DFT results

| crystal | space group | measured | method | magnetic moment per atom [μB per atom] |
|---|---|---|---|---|
| Ac4AsS3 | Cmmm | - | DFT-r2SCAN | 0.00 |
| PaRuGe | P21/m | - | DFT-r2SCAN | 0.00 |
| Co3Mn | P4/mmm | Co0.75Mn0.25 (alloy, Fm-3m): saturation moment per atom 0.5 μB (magnetisation) | DFT-r2SCAN | 2.29 |
| Hf8S | P-62m | - | DFT-PBEsol | 0.00 |